DFT results

VMoS2Se2 (R3m, #160) by rev-vdW-DF2 => magnetic moment 0.13 μ_B/atom
SnV2S5Te (P3m1, #156), +1.5% biaxial strain parallel to (0001), zero out-of-plane strain by r²SCAN => magnetic moment 0.22 μ_B/atom
PbNiC2O6 (R-3m), at 5 GPa by GGA-PBEsol => magnetic moment 0.20 μ_B/atom
Fe2AsCl (R3m, #160) by SCAN => magnetic moment 1.23 μ_B/atom
infinite-layer SrNiO2 by HSE => magnetic moment 0.00 μ_B/atom
Fe5In2Si (Fmmm, #69), in the unit cell of Fe5Al2Si by GGA-PBEsol => magnetic moment 0.00 μ_B/atom
Mn4Fe3Pd (Fmmm, #69) by r²SCAN => magnetic moment 2.64 μ_B/atom
Co2FeSi (Fm-3m), +5.4% shear strain between [001] and [110] by PBEsol+SOC => magnetic moment 1.29 μ_B/atom [expt.: unstrained Co2FeSi (Heusler L2_1, Fm-3m): saturation moment per atom = 1.5 μB (low temperature magnetometry)]
Mo2Co3Pt2Ni (I-4m2, #119) by GGA-PBEsol => magnetic moment 0.04 μ_B/atom
Fe5B2 (Cmmm, #65) by GGA-PBEsol => magnetic moment 1.44 μ_B/atom
MnFe3C4 (Pmm2, #25), in the unit cell of MnFe3B4 by HSE (remark: doubtful: a control may not isolate what it is meant to, or may not be quite as described) => magnetic moment 0.93 μ_B/atom
Co2Ni3Pt3Al4 (Pm, #6) by LDA => magnetic moment 0.18 μ_B/atom
Ti2TaV3C4 (P-3m1) by PBEsol+SOC => magnetic moment 0.19 μ_B/atom
Ti2ZrMoS8 (P2/m, #10) by HSE => magnetic moment 0.17 μ_B/atom
L12 TiCo3, +0.8% uniaxial deformation along [111] by SOGGA11 => magnetic moment 0.69 μ_B/atom
MnNi5Ga4 (P4/mmm, #123) by HSEsol => magnetic moment 0.51 μ_B/atom